Calculated properties

DFT-PBEsol run on rhombohedral AlO4ScZn (No. 160) (remark: without LO-TO splitting) finished: highest-frequency Γ mode without LO–TO splitting = 693 cm-1
MACE-MPA-0 (machine-learned potential) run on orthorhombic InKOSe (No. 25) (remark: without LO-TO splitting) finished: highest-frequency Γ mode without LO–TO splitting = 370 cm-1
GFN1-xTB (tight binding) run on zinc-blende AlP (F-43m) (remark: without LO-TO splitting) finished: highest-frequency Γ mode without LO–TO splitting = 369 cm-1 [experiment: zone-centre TO phonon = 54.6 meV (300 K)]
SevenNet-l3i5 (machine-learned potential) run on trigonal MgO2Zn (No. 156) (remark: without LO-TO splitting) finished: highest-frequency Γ mode without LO–TO splitting = 509 cm-1
PET-MAD-S 1.6 (machine-learned potential) run on MgHg2Zn5Te8 (P3m1) (remark: without LO-TO splitting) finished: highest-frequency Γ mode without LO–TO splitting = 288 cm-1
SevenNet-0 (machine-learned potential) run on WSiC2 (P3m1) (remark: without LO-TO splitting) finished: highest-frequency Γ mode without LO–TO splitting = 814 cm-1
PET-OMat-S (machine-learned potential) run on cubic SSc4Se3 (No. 221) (remark: without LO-TO splitting) finished: highest-frequency Γ mode without LO–TO splitting = 245 cm-1
DFT-PBEsol run on wurtzite GaSb (P63mc), -1.5% uniaxial strain along [11-20], other dimensions held (remark: without LO-TO splitting) finished: highest-frequency Γ mode without LO–TO splitting = 227 cm-1 [experiment: unstrained GaSb (zinc blende, F-43m): highest zone-centre phonon = 225.6 cm⁻¹ (Raman scattering)]
MACE-MPA-0 (machine-learned potential) run on monoclinic Co4PdPt2Ru (No. 10) (remark: without LO-TO splitting) finished: highest-frequency Γ mode without LO–TO splitting = 223 cm-1
DFT-PBEsol run on trigonal Sb2SiZn (No. 156) (remark: without LO-TO splitting) finished: highest-frequency Γ mode without LO–TO splitting = 354 cm-1
PET-OMat-S (machine-learned potential) run on Ba3Mo2O7 (I4/mmm) (remark: without LO-TO splitting) finished: highest-frequency Γ mode without LO–TO splitting = 552 cm-1
MACE-MPA-0 (machine-learned potential) run on Ru2CoNi (P3m1) (remark: without LO-TO splitting) finished: highest-frequency Γ mode without LO–TO splitting = 253 cm-1
r2SCAN+D3(BJ) run on zinc-blende InAs (F-43m) (remark: without LO-TO splitting) finished: highest-frequency Γ mode without LO–TO splitting = 214 cm-1 [experiment: highest zone-centre phonon = 216.3 cm⁻¹ (Raman line scan)]
DFT (LDA) run on rhombohedral nickel monoaluminide (No. 166), -0.8% isotropic strain within the (0001) plane (remark: without LO-TO splitting) finished: highest-frequency Γ mode without LO–TO splitting = 374 cm-1
DFT (LDA) run on BaCdPF (P4/nmm), +4.5% biaxial strain in the (001) plane (remark: without LO-TO splitting) finished: highest-frequency Γ mode without LO–TO splitting = 281 cm-1
PET-OMat-S (machine-learned potential) run on NiAs-type MoN (P63/mmc), at 2.5 GPa (remark: without LO-TO splitting) finished: highest-frequency Γ mode without LO–TO splitting = 561 cm-1
DFT-PBE run on tetragonal BaBiCa (No. 139) (remark: without LO-TO splitting) finished: highest-frequency Γ mode without LO–TO splitting = 160 cm-1
PET-MAD-S 1.6 (machine-learned potential) run on rhombohedral elemental bismuth, +1.5% isotropic strain within the (0001) plane (remark: without LO-TO splitting) finished: highest-frequency Γ mode without LO–TO splitting = 106 cm-1 [experiment: unstrained Bi (rhombohedral, R-3m): highest zone-centre phonon = 90 cm⁻¹ (single crystal, 300 K, Raman scattering)]
MACE-MPA-0 (machine-learned potential) run on rhombohedral copper(I) gallium oxide (No. 160) (remark: without LO-TO splitting) finished: highest-frequency Γ mode without LO–TO splitting = 529 cm-1 [experiment: CuGaO2 (rhombohedral delafossite, R-3m): highest zone-centre phonon = 729 cm⁻¹ (Raman spectroscopy)]
DFT-PBEsol run on WTe2, sheet, +0.8% uniaxial strain in its plane, at right angles to a shortest lattice vector (remark: without LO-TO splitting) finished: highest-frequency Γ mode without LO–TO splitting = 248 cm-1
DFT-PBEsol run on antifluorite dilithium selenide (remark: without LO-TO splitting) finished: highest-frequency Γ mode without LO–TO splitting = 352 cm-1
DFT-PBE run on RbBiO2 (R-3m) (remark: without LO-TO splitting) finished: highest-frequency Γ mode without LO–TO splitting = 378 cm-1
DFT-PBEsol run on rhombohedral GeSi (No. 166), -1% uniaxial deformation along [11-20] (remark: without LO-TO splitting) finished: highest-frequency Γ mode without LO–TO splitting = 468 cm-1 [experiment: Si0.5Ge0.5 (diamond-type random alloy, Fd-3m): highest zone-centre phonon = 490 cm⁻¹ (film, 300 K, Raman scattering)]
DFT-PBE run on tetragonal tantalum dioxide fluoride (No. 123), -3.6% strain along the [001] axis, no transverse cell relaxation (remark: without LO-TO splitting) finished: highest-frequency Γ mode without LO–TO splitting = 604 cm-1
DFT-PBE run on rhombohedral C5GeSi5Sn (No. 146), -2% isotropic strain within the (0001) plane (remark: without LO-TO splitting) finished: highest-frequency Γ mode without LO–TO splitting = 818 cm-1
DFT-PBEsol run on CuAu-ordered AsGa2Sb, +1.6% biaxial strain in (100), no Poisson relaxation (remark: without LO-TO splitting) finished: highest-frequency Γ mode without LO–TO splitting = 234 cm-1
DFT-PBE run on diantimony tritelluride, ultrathin sheet, under an in-plane biaxial strain of -2% (remark: without LO-TO splitting) finished: highest-frequency Γ mode without LO–TO splitting = 177 cm-1
MACE-MPA-0 (machine-learned potential) run on orthorhombic HfSi4W (No. 65) (remark: without LO-TO splitting) finished: highest-frequency Γ mode without LO–TO splitting = 353 cm-1
DFT-PBEsol run on NiSnC (F-43m) (remark: without LO-TO splitting) finished: highest-frequency Γ mode without LO–TO splitting = 253 cm-1
DFT-PBE run on PbGeO4 (Cmmm) (remark: without LO-TO splitting) finished: highest-frequency Γ mode without LO–TO splitting = 672 cm-1
DFT-PBEsol run on orthorhombic CO4Ti (No. 65) (remark: doubtful; without LO-TO splitting) finished: highest-frequency Γ mode without LO–TO splitting = 871 cm-1
DFT-PBEsol run on orthorhombic AlN2Sb (No. 26) (remark: without LO-TO splitting) finished: highest-frequency Γ mode without LO–TO splitting = 770 cm-1